With r²SCAN, we obtain for a (0 0 1)-oriented Ti5In2 surface [C2/m] a work function φ of 3.52 eV.
Calculations on Bi2Ge3O9 [P6_3/m] with HSE yield a calculated lowest direct bandgap of 4.53 eV.
With r2SCAN+rVV10, we obtain for TlEr3Te2 [Immm] (remark: 4f moments left out) a net magnetic moment μ of 0.00 μB/atom.
In the lab, Y2Zn17 (R-3m) shows a formation enthalpy of -533 kJ/mol (298 K, Zn vapour pressure). With r²SCAN, we obtain for Y2Zn17 [R-3m] an E_f of -0.29 eV atom⁻¹.
With r²SCAN, we obtain for a (1 0 0)-oriented Y4AlSe3 surface [I4/mmm] an adsorption energy of intact N2 (r²SCAN) of -1.83 eV.
With DFT-LDA, we obtain for HfZr2O [C2/c] a mass density of 9.34 g/cm^3, a ΔE vs. competing phases of 6 meV/atom and an electronic DOS g(E_F) of 0.36 per eV per atom.
Calculations on a (1 1 4)-oriented K3VSe4 surface [I-42m] with r2SCAN+rVV10 yield a surface energy σ of 0.09 J/m².
With r2SCAN+rVV10, we obtain for Y2O2(O2) [C2/m] an equilibrium crystal shape (ECS) elongation of 1.11, an ECS flatness of 1.03, a fraction of the Wulff shape covered by the predominant {hkl} family of 55 %, a mean surface energy of the equilibrium morphology of 1.21 J/m², a 5 nm particle formation energy of -3.160 eV atom⁻¹ and a sphericity of the Wulff shape of 0.849.
With r2SCAN+rVV10, we obtain for a neutral vacancy on the La sublattice in RbLaSe2 [R-3m] a total magnetic moment change ΔM upon vacancy formation of 1 μB.
Calculations on a (3 1 0)-oriented tetragonal silicon(IV) sulfide surface with r²SCAN yield a surface energy σ of 0.69 J/m².
Calculations on thallium tetracyanoborate [I4_1/a] with r²SCAN yield a net magnetic moment μ of 0.00 μB/atom.
With RPBE, we obtain for a (0 1 0)-oriented AgSn2As3 surface [Cc] (remark: relaxed again to a volume 9% larger than its try's) an adsorption energy of atomic hydrogen at the GGA-RPBE level of -0.13 eV, a RPBE-calculated adsorption energy E_ads for OH of 0.05 eV and a ΔE(*H) − ΔE(*OH) (GGA-RPBE) of -0.18 eV.
Calculations on a neutral vacancy on the N sublattice in V3Zn3N [Fd-3m] (N-rich conditions) with r²SCAN yield a ΔE_f of 3.97 eV.
Experimentally, KLaS2 (R-3m) has a volume of 28.79 Å³/atom (300 K, diffraction). Calculations on potassium lanthanum sulfide [R-3m] with HSE yield a mean atomic volume of 29.1 Å³ per atom.
With r2SCAN, against HSE06's band edges, we obtain for N at an interstitial site in coesite (silicon dioxide) a donor ionization energy of 6.06 eV, an acceptor transition level relative to the valence band maximum of 4.80 eV and a trap depth of the deepest defect level, relative to the nearest band edge of 2.90 eV.
Calculations on KBiClF3 [Pbca] with r²SCAN yield a net magnetic moment μ of 0.00 μB/atom.